First-principles data

Within r²SCAN+U, MgNiF5 in #2 is found to have a computed E_g^dir of 1.57 eV.
Cs2CuAuCl6 in I4/mmm was studied in r²SCAN+rVV10, where its enthalpy of formation equals -1.41 eV per atom.
Within hybrid DFT (HSE06), Sr2NiTeO6 in P-1 is found to have a computed energy band gap of 3.71 eV. Experiment gives Sr2NiTeO6 (C2/m) a band gap of 3.71 eV (powder, 298 K, diffuse reflectance).
Within r²SCAN+U, CaNi2O4 in #88 is found to have an enthalpy of formation of -1.59 eV per atom.
L10 MnPd in #123 was studied in DFT (r2SCAN), where its maximum local magnetic moment equals 4.12 Bohr magnetons, its magnetisation μ_0M equals 0.00 T, its modulus of the electron spin polarization P(E_F) equals 0.0 % and its energy gain of the FM state over the most stable alternative spin configuration equals -162 meV per magnetic atom. In experiments on MnPd (CuAuI type, P4/mmm), the ordered moment is 4.4 μB (for Mn, 298 K, neutron diffraction).
TaMoC in #33 (without spin polarization) was studied in DFT (r2SCAN), where its computed energy band gap equals 0.00 eV.
CsYbBr3 in Pm-3m was studied in r²SCAN+rVV10, where its volume equals 36.1 Å³/atom.
NaBeP in #129 was studied in DFT-PBE, where its D_calc equals 2.19 g/cm³, its energy relative to competing phases equals 15 meV per atom and its cohesive energy of the solid equals 3.23 eV per atom.
AcPd2As2 in #139 was studied in DFT (r2SCAN), where its enthalpy of formation equals -0.97 eV per atom.
Within DFT-PBEsol, BaIn2O4 in #11 is found to have an enthalpy of formation of -1.98 eV per atom.
Within DFT (r2SCAN), Na4NiO4 in #2 is found to have an enthalpy of formation of -1.34 eV per atom.
Within DFT-PBE, LaYS2 in #166 is found to have a modulus of rigidity of 41.8 GPa and a Young's modulus E of 108 GPa.
Within DFT (r2SCAN), double perovskite Cs2BiInBr6 in Fm-3m is found to have a D_calc of 4.31 g/cm³, an energy relative to competing phases of 52 meV per atom and a cohesive energy of the solid of 2.75 eV per atom.
Within DFT (r2SCAN), defect chalcopyrite ZnGa2S4 is found to have a largest principal effective mass of holes of 1.04 m_0, a valence-band DOS effective mass of 3.66 m_0, a separation ΔE between the top valence band and the next lower band at the hole band edge of 0.00 eV and a minimum splitting between the top two valence bands near the VBM of 0.00 eV.
Within hybrid DFT (HSE06), Lu3GaO6 in #148 is found to have a computed E_g^dir of 5.75 eV and a D_calc of 8.93 g/cm³.
Within r²SCAN+rVV10, orthorhombic KClO4 is found to have a D_calc of 2.68 g/cm³, an energy relative to competing phases of 6 meV per atom and a cohesive energy of the solid of 3.07 eV per atom. When KClO4 (Pnma) is measured, the density is 2.5298 g/cm³ (orthorhombic, 298 K).
NaCrF6 in R-3 was studied in r²SCAN+U (remark: the magnetic order is undecided), where its maximum local magnetic moment equals 0.86 Bohr magnetons, its magnetisation μ_0M equals 0.11 T and its energy gain of the FM state over the most stable alternative spin configuration equals 0.0 meV per magnetic atom.
Within DFT-PBE, CsUO3Cl in P21/m is found to have a magnetic moment per atom of 0.00 μB per atom.
ErCl3 in #193 was studied in vdW-DF3-opt2, where its volume equals 29.1 Å³/atom.
Within HSE06+D3, chalcopyrite AgInSe2 is found to have a computed E_g^dir of 1.00 eV and a D_calc of 5.87 g/cm³. In the lab, it shows a band gap of 1.24 eV (chalcopyrite, direct) and a density of 5.81 g/cm³ (chalcopyrite, X-ray).
CaGeF6 in #33 was studied in DFT (r2SCAN), where its r2SCAN electronic dielectric constant equals 1.99.
Within DFT (r2SCAN), TiW4C5 in #166 is found to have a compression modulus of 374 GPa.
RbSrTaO4 in #129 was studied in DFT (r2SCAN), where its D_calc equals 6.39 g/cm³, its energy relative to competing phases equals 3 meV per atom and its cohesive energy of the solid equals 6.11 eV per atom.
Within r²SCAN+U, FeF3 in #191 is found to have a magnetic moment per atom of 0.00 μB per atom.